{"formula": "ordered SrHf0.5Ti0.5O3", "sg": "P4/mmm", "case": "at 9 GPa", "xc": "DFT (PBE)", "lattice parameter a [Å]": 3.993, "lattice parameter c [Å]": 7.920, "ρ_calc [g/cm3]": 6.544, "mean nearest-neighbor separation [Å]": 2.120, "shortest Ti–neighbor distance in the first coordination shell [Å]": 1.904, "distance from titanium to the furthest atom in its first coordination sphere [Å]": 1.996}
{"formula": "In2GaAlS5O", "sg": "Cm", "case": "-2.4% uniaxial strain along [010]", "xc": "DFT (r2SCAN)", "lattice parameter a [Å]": 15.63, "b [Å]": 3.498, "lattice parameter c [Å]": 7.186, "ρ_calc [g/cm3]": 4.385, "mean nearest-neighbor separation [Å]": 2.264, "shortest S–neighbor distance in the first coordination shell [Å]": 2.241}
{"formula": "Zr2HfSe6", "case": "2D form", "xc": "DFT-LDA", "lattice parameter a [Å]": 6.395, "mean nearest-neighbor separation [Å]": 2.637, "z_max − z_min of the atomic positions [Å]": 3.132}
{"formula": "HfGe", "sg": "Fm-3m", "xc": "DFT (PBEsol)", "lattice parameter a [Å]": 5.380, "ρ_calc [g/cm3]": 10.71, "mean nearest-neighbor separation [Å]": 2.690}
{"formula": "ordered BiTe0.5Se0.5", "sg": "P3m1", "case": "uniaxial strain ∥ [11-20]: +1.5%", "xc": "PBE+D3(BJ)", "lattice parameter a [Å]": 4.324, "lattice parameter c [Å]": 22.98, "ρ_calc [g/cm3]": 8.285, "mean nearest-neighbor separation [Å]": 3.014, "shortest Bi–neighbor distance in the first coordination shell [Å]": 2.892, "distance from bismuth to the furthest atom in its first coordination sphere [Å]": 3.369}
{"formula": "Sn8NiY4", "sg": "Pmm2", "xc": "DFT (PBE)", "lattice parameter a [Å]": 4.391, "b [Å]": 4.428, "lattice parameter c [Å]": 16.88}
{"formula": "HfP2S6", "sg": "Fdd2", "case": "+1% biaxial strain in the (001) plane", "xc": "DFT (r2SCAN)", "lattice parameter a [Å]": 8.051, "b [Å]": 11.54, "lattice parameter c [Å]": 21.59, "ρ_calc [g/cm3]": 2.866, "mean nearest-neighbor separation [Å]": 2.077, "shortest S–neighbor distance in the first coordination shell [Å]": 2.013}
{"formula": "gallium", "sg": "Cmce", "case": "at 2 GPa", "measured": "Ga (Cmce): a = 4.511, b = 7.645, c = 4.517 Å (diffraction, on the paper's own axes); Ga (complex, Cmce) at ambient pressure: density = 5.91 g/cm³ (298 K)", "xc": "DFT (PBE)", "lattice parameter a [Å]": 4.518, "b [Å]": 7.657, "lattice parameter c [Å]": 4.520, "ρ_calc [g/cm3]": 5.923, "mean nearest-neighbor separation [Å]": 2.501, "shortest Ga–neighbor distance in the first coordination shell [Å]": 2.501}
{"formula": "Mn3Cr3Li4O12", "sg": "F222", "xc": "PBE+U", "lattice parameter a [Å]": 5.671, "b [Å]": 8.891, "lattice parameter c [Å]": 17.00}
{"formula": "Li2FeNiO4", "sg": "I-4m2", "case": "-0.8% biaxial strain in the (110) plane", "xc": "DFT (PBEsol)", "lattice parameter a [Å]": 3.999, "lattice parameter c [Å]": 8.057, "ρ_calc [g/cm3]": 4.961, "mean nearest-neighbor separation [Å]": 1.910, "shortest Li–neighbor distance in the first coordination shell [Å]": 2.003, "distance from lithium to the furthest atom in its first coordination sphere [Å]": 2.169}
{"formula": "ordered Ta0.5Nb0.5P", "sg": "Pmm2", "case": "uniaxial strain ∥ [100]: +1%", "xc": "DFT (PBEsol)", "lattice parameter a [Å]": 3.318, "b [Å]": 3.309, "lattice parameter c [Å]": 5.678, "ρ_calc [g/cm3]": 8.945, "mean nearest-neighbor separation [Å]": 2.519, "shortest P–neighbor distance in the first coordination shell [Å]": 2.517}
{"formula": "CuAgCl2", "sg": "P3m1", "case": "biaxially strained by -2.4% in the (0001) plane", "xc": "DFT (PBE)", "lattice parameter a [Å]": 3.844, "lattice parameter c [Å]": 7.080, "ρ_calc [g/cm3]": 4.443, "mean nearest-neighbor separation [Å]": 2.368, "shortest Cl–neighbor distance in the first coordination shell [Å]": 2.282, "distance from chlorine to the furthest atom in its first coordination sphere [Å]": 2.533}
{"formula": "ordered Cd0.5Hg0.5Se0.5Te0.5", "sg": "R3m", "case": "biaxially strained by +3% in the (0001) plane", "xc": "DFT (PBE)", "lattice parameter a [Å]": 4.690, "lattice parameter c [Å]": 21.78, "ρ_calc [g/cm3]": 6.239, "mean nearest-neighbor separation [Å]": 2.781, "shortest Se–neighbor distance in the first coordination shell [Å]": 2.728, "distance from selenium to the furthest atom in its first coordination sphere [Å]": 2.797}
{"formula": "antifluorite dipotassium oxide", "case": "uniaxial strain ∥ [111]: -1.6%", "measured": "unstrained K2O (cubic, Fm-3m): density = 2.32 g/cm³ (298 K); unstrained K2O (fluorite, Fm-3m): a = 6.44 Å (X-ray diffraction)", "xc": "DFT (PBEsol)", "lattice parameter a [Å]": 6.339, "ρ_calc [g/cm3]": 2.457, "mean nearest-neighbor separation [Å]": 2.710, "shortest O–neighbor distance in the first coordination shell [Å]": 2.710, "distance from oxygen to the furthest atom in its first coordination sphere [Å]": 2.756, "average Poisson strain [%]": 0.598}
{"formula": "Sc2YN3", "sg": "P-3m1", "case": "-0.5% biaxial strain in the (0001) plane", "xc": "DFT (PBEsol)", "lattice parameter a [Å]": 3.240, "lattice parameter c [Å]": 7.994, "ρ_calc [g/cm3]": 5.047, "mean nearest-neighbor separation [Å]": 2.281, "shortest Y–neighbor distance in the first coordination shell [Å]": 2.361, "distance from yttrium to the furthest atom in its first coordination sphere [Å]": 2.361}
{"formula": "ordered Ba0.5Sr0.5TiO3", "sg": "P4/mmm", "case": "uniaxial strain ∥ [001]: -1%", "xc": "DFT (PBEsol)", "lattice parameter a [Å]": 3.947, "lattice parameter c [Å]": 7.790, "ρ_calc [g/cm3]": 5.702, "mean nearest-neighbor separation [Å]": 2.113, "shortest Sr–neighbor distance in the first coordination shell [Å]": 2.727, "distance from strontium to the furthest atom in its first coordination sphere [Å]": 2.791}
{"formula": "Cu4Ni2Co", "sg": "Imm2", "case": "uniaxial strain ∥ [010]: +2.25%", "xc": "DFT (PBE)", "lattice parameter a [Å]": 2.485, "b [Å]": 3.718, "lattice parameter c [Å]": 17.51, "ρ_calc [g/cm3]": 8.839, "mean nearest-neighbor separation [Å]": 2.463, "shortest Co–neighbor distance in the first coordination shell [Å]": 2.449}
{"formula": "GaAg2Ba", "sg": "R-3m", "case": "biaxially strained by +0.5% in the (0001) plane", "xc": "DFT (PBEsol)", "lattice parameter a [Å]": 4.590, "lattice parameter c [Å]": 17.00, "ρ_calc [g/cm3]": 6.788, "mean nearest-neighbor separation [Å]": 2.850, "shortest Ag–neighbor distance in the first coordination shell [Å]": 2.694, "distance from silver to the furthest atom in its first coordination sphere [Å]": 2.821}
{"formula": "In4B4As3Sb5", "sg": "Pmm2", "case": "uniaxial strain ∥ [100]: +0.75%", "xc": "DFT (r2SCAN)", "lattice parameter a [Å]": 3.997, "b [Å]": 3.975, "lattice parameter c [Å]": 24.07, "ρ_calc [g/cm3]": 5.801, "mean nearest-neighbor separation [Å]": 2.397, "shortest Sb–neighbor distance in the first coordination shell [Å]": 2.341}
{"formula": "ordered PbZr0.5Ti0.5O3", "sg": "Pmm2", "case": "biaxially strained by +1.5% in the (010) plane", "xc": "DFT (PBEsol)", "lattice parameter a [Å]": 4.068, "b [Å]": 7.853, "lattice parameter c [Å]": 4.329, "ρ_calc [g/cm3]": 7.798, "mean nearest-neighbor separation [Å]": 2.033, "shortest Pb–neighbor distance in the first coordination shell [Å]": 2.465}
{"formula": "Ge2Ga2Te5", "sg": "P-3m1", "case": "biaxially strained by +2% in the (0001) plane", "xc": "r2SCAN+rVV10", "lattice parameter a [Å]": 4.170, "lattice parameter c [Å]": 16.43, "ρ_calc [g/cm3]": 6.192, "mean nearest-neighbor separation [Å]": 2.837, "shortest Te–neighbor distance in the first coordination shell [Å]": 2.741, "distance from tellurium to the furthest atom in its first coordination sphere [Å]": 3.093}
{"formula": "Ni2Pt3Ge2Si3", "sg": "Cmmm", "case": "at 16 GPa", "xc": "PBE+D3(BJ)", "lattice parameter a [Å]": 3.933, "b [Å]": 25.32, "lattice parameter c [Å]": 2.653, "ρ_calc [g/cm3]": 11.72, "mean nearest-neighbor separation [Å]": 2.386, "shortest Si–neighbor distance in the first coordination shell [Å]": 2.320}
{"formula": "ordered In0.5Ga0.5P0.5Sb0.5", "sg": "Pmm2", "xc": "DFT (PBEsol)", "lattice parameter a [Å]": 4.186, "b [Å]": 4.251, "lattice parameter c [Å]": 6.034, "ρ_calc [g/cm3]": 5.216, "mean nearest-neighbor separation [Å]": 2.519}
{"formula": "trigonal tellurium", "sg": "P3_221", "case": "biaxially strained by +0.8% in the (0001) plane", "measured": "unstrained Te (A8, P3121): a = 4.45 Å (293 K); unstrained Te (hexagonal-rhombohedral, P3121): density = 6.24 g/cm³ (293 K)", "xc": "r2SCAN+D3(BJ)", "lattice parameter a [Å]": 4.501, "lattice parameter c [Å]": 5.910, "ρ_calc [g/cm3]": 6.131, "mean nearest-neighbor separation [Å]": 2.846, "shortest Te–neighbor distance in the first coordination shell [Å]": 2.846, "distance from tellurium to the furthest atom in its first coordination sphere [Å]": 2.846}
{"formula": "GaIn2ScO6", "sg": "P-6m2", "xc": "DFT (PBE)", "lattice parameter a [Å]": 3.428, "lattice parameter c [Å]": 12.42, "ρ_calc [g/cm3]": 5.787, "mean nearest-neighbor separation [Å]": 2.059, "shortest In–neighbor distance in the first coordination shell [Å]": 2.230, "distance from indium to the furthest atom in its first coordination sphere [Å]": 2.249}
{"formula": "SnSi2Ge3", "sg": "P3m1", "case": "uniaxial strain ∥ [0001]: -1%", "xc": "DFT (PBEsol)", "lattice parameter a [Å]": 4.063, "lattice parameter c [Å]": 9.869, "ρ_calc [g/cm3]": 4.623, "mean nearest-neighbor separation [Å]": 2.428, "shortest Sn–neighbor distance in the first coordination shell [Å]": 2.551, "distance from tin to the furthest atom in its first coordination sphere [Å]": 2.622}
{"formula": "W3HfC2", "sg": "P6_3/mmc", "case": "biaxially strained by +1% in the (0001) plane", "xc": "DFT (PBEsol)", "lattice parameter a [Å]": 3.069, "lattice parameter c [Å]": 19.59, "ρ_calc [g/cm3]": 15.68, "mean nearest-neighbor separation [Å]": 2.278, "shortest Hf–neighbor distance in the first coordination shell [Å]": 3.030, "distance from hafnium to the furthest atom in its first coordination sphere [Å]": 3.069}
{"formula": "CrVO4-type PVO4", "case": "magnetic ordering: ferromagnetic", "measured": "PVO4 (Cmcm): a = 5.232, b = 7.774, c = 6.285 Å (diffraction, on the paper's own axes)", "xc": "DFT (r2SCAN)", "lattice parameter a [Å]": 5.225, "b [Å]": 7.790, "lattice parameter c [Å]": 6.340, "ρ_calc [g/cm3]": 3.755, "mean nearest-neighbor separation [Å]": 1.599}
{"formula": "Sn4S5Te3", "sg": "Cm", "case": "+3% biaxial strain in the (100) plane", "xc": "PBE+D3(BJ)", "lattice parameter a [Å]": 24.66, "b [Å]": 3.922, "lattice parameter c [Å]": 6.815, "ρ_calc [g/cm3]": 5.293, "mean nearest-neighbor separation [Å]": 2.710, "shortest S–neighbor distance in the first coordination shell [Å]": 2.614}
{"formula": "Al2YScO6", "sg": "I-42m", "case": "at 5 GPa", "xc": "DFT-LDA", "lattice parameter a [Å]": 5.048, "lattice parameter c [Å]": 7.227, "ρ_calc [g/cm3]": 5.118, "mean nearest-neighbor separation [Å]": 1.909, "average of the 8 shortest interatomic distances from the Y site [Å]": 2.410}
{"formula": "ordered W0.5Mo0.5", "sg": "Cmmm", "case": "biaxially strained by +1.6% in the (100) plane", "xc": "DFT (PBEsol)", "lattice parameter a [Å]": 3.108, "b [Å]": 4.518, "lattice parameter c [Å]": 4.514, "ρ_calc [g/cm3]": 14.66, "mean nearest-neighbor separation [Å]": 2.740, "shortest Mo–neighbor distance in the first coordination shell [Å]": 2.740}
{"formula": "AlGa2SbAs2", "sg": "Cm", "case": "biaxially strained by +2% in the (001) plane", "xc": "DFT (r2SCAN)", "lattice parameter a [Å]": 13.94, "b [Å]": 4.206, "lattice parameter c [Å]": 5.752, "ρ_calc [g/cm3]": 4.775, "mean nearest-neighbor separation [Å]": 2.502, "shortest Al–neighbor distance in the first coordination shell [Å]": 2.488}